DFT results

| crystal | symmetry | case | measured | theory | cell volume per atom [A^3/atom] |
|---|---|---|---|---|---|
| Pt2Ag | I4/mmm, tetragonal | - | - | r²SCAN | 16 |
| Sr2Au4AgSn3 | P-4m2 | - | - | HSE | 25 |
| Al8As7Sb | R3 | - | - | GGA-PBEsol | 22 |
| C15 ScCo2 | - | - | volume 13.63 Å³/atom (diffraction) | MACE-MPA-0 (machine-learned potential) | 14 |
| HgZn3STe3 | R3m | - | - | HSE | 28 |
| ordered Rb0.5Cs0.5AgTe | P-3m1, trigonal | - | - | HSE | 37 |
| Sn2PtS3Se3 | P3m1, trigonal | at 3 GPa | - | rev-vdW-DF2 | 21 |
| V4C2AsSe | P-6m2, hexagonal | - | - | GGA-PBEsol | 12 |